ZnTeO₄ (space group Pnma) by PBE → density 5.048 g/cm³, mean distance to the nearest neighbour 1.883 Å, lattice constant a 9.749 Å, lattice constant b 6.798 Å, lattice constant c 5.103 Å
ordered Mg₀.₂Hg₀.₈O (space group R3m) by PBE → density 8.860 g/cm³, mean distance to the nearest neighbour 2.151 Å, lattice constant a 3.554 Å, lattice constant c 46.60 Å, mean distance from the Hg site to its 4 nearest neighbours 2.282 Å
Li₂BiVO₆ (space group R3) by PBEsol → density 5.927 g/cm³, mean distance to the nearest neighbour 1.890 Å, lattice constant a 5.133 Å, lattice constant c 13.62 Å, mean distance from the V site to its 6 nearest neighbours 1.897 Å
PbSi₂C₂Sn (space group Imm2) by r2SCAN → density 6.461 g/cm³, mean distance to the nearest neighbour 2.239 Å, lattice constant a 3.163 Å, lattice constant b 12.10 Å, lattice constant c 5.453 Å, mean distance from the Pb site to its 2 nearest neighbours 2.933 Å
SnPbS₂ (space group P4/mmm) by PBEsol → density 6.546 g/cm³, mean distance to the nearest neighbour 2.913 Å, lattice constant a 4.121 Å, lattice constant c 5.827 Å, mean distance from the Pb site to its 6 nearest neighbours 2.914 Å; vs experiment: SnPbS2 (teallite, Pnma): density = 6.501 g/cm³
Hf4CN3 (space group R-3m) by r2SCAN → density 13.59 g/cm³, mean distance to the nearest neighbour 2.259 Å, lattice constant a 3.213 Å, lattice constant c 31.48 Å, shortest distance from Hf to another atom 2.257 Å
ZnSn3 (space group P63/mmc) by r2SCAN → density 7.148 g/cm³, mean distance to the nearest neighbour 3.180 Å, lattice constant a 6.370 Å, lattice constant c 5.574 Å, mean distance from the Sn site to its 12 nearest neighbours 3.262 Å
MnZn (space group Pm-3m) by PBE (remark: not the ground state) → density 7.447 g/cm³, mean distance to the nearest neighbour 2.593 Å, lattice constant a 2.994 Å, mean distance from the Mn site to its 8 nearest neighbours 2.593 Å; vs experiment: a = 3.07 Å (diffraction)
Co₃PdSi₈ (space group Cmmm) by PBEsol → density 5.332 g/cm³, mean distance to the nearest neighbour 2.303 Å, lattice constant a 7.611 Å, lattice constant b 10.97 Å, lattice constant c 3.788 Å, mean distance from the Pd site to its 8 nearest neighbours 2.448 Å
θ-Al₂O₃ (space group C2/m) by PBEsol → density 3.591 g/cm³, mean distance to the nearest neighbour 1.792 Å, lattice constant a 11.81 Å, lattice constant b 2.921 Å, lattice constant c 5.636 Å, β of the conventional cell 104.1 °; vs experiment: density = 3.56 g/cm³ (θ, 293 K), a = 11.86, c = 5.63 Å (powder, X-ray diffraction, on the paper's own axes)
Cs2ZrF6 (space group P-3m1) by PBEsol → density 4.500 g/cm³, lattice constant a 6.345 Å, lattice constant c 4.984 Å; vs experiment: a = 6.41, c = 5.01 Å (K2GeF6 type)
rocksalt AlAs (space group Fm3̄m) by PBE → density 4.532 g/cm³, mean distance to the nearest neighbour 2.653 Å, lattice constant a 5.305 Å, shortest distance from Al to another atom 2.653 Å; vs experiment: AlAs (F-43m): density = 3.79 g/cm³ (298 K)